V2CSn MAX phase (space group P63/mmc) by DFT-PBEsol -> cell length a 3.067 Å, lattice parameter c 12.88 Å, mass density 7.360 g/cm³, average nearest-neighbor distance 2.236 Å; vs measured: a = 2.979, c = 13.444 Å
InCo3N (space group Pm-3m) by DFT (r2SCAN) -> cell length a 3.821 Å, mass density 9.095 g/cm³, average nearest-neighbor distance 2.069 Å, average distance d_avg from N to the 6 nearest atoms 1.911 Å; vs measured: a = 3.854 Å (powder diffraction)
Cu3Ba2S5 (space group Cmmm) by DFT (r2SCAN) -> cell length a 4.630 Å, cell parameter along the b axis 23.79 Å, lattice parameter c 4.355 Å, mass density 4.331 g/cm³, average nearest-neighbor distance 2.431 Å
BaBi2S4 (space group R-3m) by r²SCAN+rVV10 -> cell length a 4.154 Å, lattice parameter c 39.04 Å, mass density 5.837 g/cm³, average nearest-neighbor distance 2.878 Å
BiS2 (space group P-1) by DFT-PBEsol -> cell length a 4.033 Å, cell parameter along the b axis 5.558 Å, lattice parameter c 7.698 Å, mass density 5.759 g/cm³, average nearest-neighbor distance 2.453 Å, mean nearest-neighbour distance of S 2.369 Å
SnInRh2 (space group P4/mmm) by DFT (r2SCAN) -> cell length a 4.365 Å, lattice parameter c 3.498 Å, mass density 10.95 g/cm³, average nearest-neighbor distance 2.797 Å
ordered In0.25Ga0.75P (space group Pm), at 3 gigapascals by hybrid DFT (HSE06) -> cell length a 6.403 Å, cell parameter along the b axis 3.878 Å, lattice parameter c 6.744 Å, mass density 4.441 g/cm³, average nearest-neighbor distance 2.358 Å, shortest In–neighbor distance in the first coordination shell 2.470 Å
Rb2CN2 (space group C2/m) by DFT (r2SCAN) -> cell length a 6.083 Å, cell parameter along the b axis 5.989 Å, lattice parameter c 5.978 Å, mass density 3.393 g/cm³, average nearest-neighbor distance 1.919 Å, interaxial angle β in the conventional cell 108.5 deg